Simulation summary

PBEsol gives the (100) surface of monoclinic GaAlO3 (C2/m) (5.8 Å film) a surface energy γ of 0.7 J/m^2. r2SCAN gives an ultrathin sheet of beta-H2CdO2 (1 ML) an EA of 1.8 eV. r2SCAN predicts that the (110) rock-salt NaBr surface (No. 225) (4.2 Å thick) has a VBM depth below vacuum of 6.5 eV. PBEsol gives the (010) surface of CoNiAs2 (Pnnm) (12.5 Å film) a vacuum work function of 4.8 eV. PBEsol predicts that the (11-20) CoPd surface (No. 166) (5.3 Å thick) has a surface energy γ of 2.1 J/m^2. PW91 gives the (11-20) surface of MgCd2ZnS4 (P3m1) (8.0 Å film) a VBM depth below vacuum of 6.2 eV. PBEsol predicts that a neutral vacancy on the Mg sublattice (site 2 of 2) in Mg2SnSiN4 (No. 82) (supercell size: 32 atoms) has a net spin magnetisation per cell of 2 μB and a highest spin moment of any atom of 0.327 μB. HSE06 gives an ultrathin sheet of In2Ga2Te2SeS (remark: doubtful: it includes the strain energy of another functional's geometry) a ΔE_mix vs. isostructural 2D In4Te2SeS and 2D Ga4Te2SeS of 9.275 meV atom⁻¹. r2SCAN predicts that neutral H in an interstitial position in Ti8Si7Ge (No. 12) (pure-element reservoirs, 32-atom supercell) (remark: doubtful: it includes the strain energy of another functional's geometry) has a defect formation enthalpy ΔHf of 0.7 eV. r2SCAN predicts that a B-on-Si substitution (site 1 of 2) in Si3GeO8 (No. 5) (1/12 substitution) has a unit-cell parameter a of 6.990 angstrom, a lattice parameter b of 6.971 angstrom, a c-axis lattice parameter of 6.840 angstrom, a doped-site bond distance d_avg, averaged over the 4 nearest neighbours of 1.460 angstrom and a volume change per atom of -3.091 %. When Nb (Im-3m) is measured, the band gap is 0 eV (a metal, no gap). r2SCAN+rVV10 predicts that Nb (No. 229) has a calculated band-gap energy of 0.0 eV. HSE06 gives GaAl2P2As (No. 44) a calculated band-gap energy of 2.1 eV. Experiment gives Sn (I41/amd) a mean surface energy of 0.68 J/m² (at the melting point). PET-OMat-S (machine-learned potential) gives the (100) beta-Sn surface (No. 141) (5.9 Å thick) a surface energy γ of 0.3 J/m^2. Measurements on KTlO (C2/m) find a volume of 23.41 Å³/atom (diffraction). MACE-MPA-0 (machine-learned potential) predicts that KTlO (No. 12) has a volume per atom of 24 Å3/atom. PBEsol predicts that an ultrathin sheet of Nb3MoS8 (No. 160) (number of layers: 2) has a vacuum work function of 6.2 eV. SevenNet-0 (machine-learned potential) gives the (100) surface of TaMo (Cmmm) (6.4 Å film) a surface energy γ of 2.9 J/m^2.